Computed values

crystal & symmetry & system & method & remark & calculated band gap [eV] & experiment \\
\hline
RuAl4Ni5 & #156 & keeping the RuCo4Ni5 lattice & HISS & - & 0.00 & - \\
La2Li3AlGa4 & #115 & - & WC & - & 0.00 & - \\
SrLaScO4 & #107 & - & DSH & - & 6.01 & - \\
C16H8Br2As2O2 & #14 & - & HISS & doubtful: the cells may differ in a second way, such as a distortion that only some of them made, so their differences needn't come from the stated change & 1.32 & - \\
CaTi2O4 & #63 & (001) biaxial strain, ε = +1% & GGA-PBEsol & - & 0.00 & - \\
BaFeS2O8 & P-3m1 & - & HSE06 hybrid DFT & - & 3.85 & - \\
C12H4P2Se2 & #2 & - & HSE06+D3 & - & 1.39 & - \\
CsRb3Pd2H8 & #81 & - & r2SCAN meta-GGA & - & 3.25 & - \\
Sc8ZrN6 & R-3 & at 1.5 GPa & HSE12s & - & 0.00 & - \\
germania & #62 & - & HSE06 hybrid DFT & - & 4.48 & GeO2 (amorphous): optical gap = 5.63 eV \\
LaYSiN2O2 & #156 & - & GGA-PBEsol & - & 0.93 & - \\
Cs2PdF3Br & #38 & (001) biaxial strain, ε = -2.25% & r2SCAN meta-GGA & - & 1.90 & - \\
infinite-layer LaNiO2 & - & P = 15 GPa & HSE06 hybrid DFT & - & 0.00 & - \\
CClN & #107 & P = 4.5 GPa & rVV10 & - & 4.09 & - \\
Sb6SeS5 & #1 & - & r2SCAN+rVV10 & - & 0.00 & - \\
Zr2Sn & P63/mmc & - & LAK & - & 0.00 & - \\
In2Al5P3As4 & #160 & - & SCAN & - & 1.11 & - \\
hexagonal diamond Si & P63/mmc & - & LC-ωPBE & - & 5.26 & band gap = 1.2 eV (4-layer polytype, optical transmission) \\
Ag4SnSiS6 & Cm & - & HISS & - & 1.49 & - \\
Hf2ZrTiO8 & #111 & +1% biaxial (001) strain at constant perpendicular cell length & r2SCANh & - & 4.77 & - \\
MnP-type palladium monogermanide & - & P = 2.5 GPa & GGA-PBEsol & - & 0.00 & - \\
Ca3NiMnO6 & R-3c & -3.6% biaxial strain in the (11-20) plane & r2SCAN meta-GGA & not the ground state & 2.20 & - \\
C8H12O4 & #2 & P = 6 GPa & optB88-vdW & - & 3.05 & - \\
C12H4I4O2S4 & #2 & (100) biaxial strain, ε = -1% & rVV10 & - & 0.00 & - \\
Cs4CdSc2Cl12 & #166 & [11-20], [1-100] shear strain component = +2.25% & HSE06 hybrid DFT & - & 5.00 & - \\
SiSSe & #6 & - & HSE06+D3 & - & 1.86 & - \\
PtNb2S6 & #12 & - & vdW-DF-C09 & - & 0.00 & - \\
HgSnBi2 & Fm-3m & on the lattice of CdSnBi2 & r2SCAN meta-GGA & - & 0.00 & - \\
Pb5HgSe6 & #12 & (001) biaxial strain, ε = -1.5% & HSE06 hybrid DFT & - & 0.66 & - \\
ReWCr10 & #2 & (001) biaxial strain, ε = +2% & r2SCAN+rVV10 & - & 0.00 & - \\
Pd2Pb & #194 & (0001) biaxial strain, ε = +2% & WC & - & 0.00 & - \\
Co5PdAl6 & Cmmm & - & MS-B86bl & - & 0.00 & - \\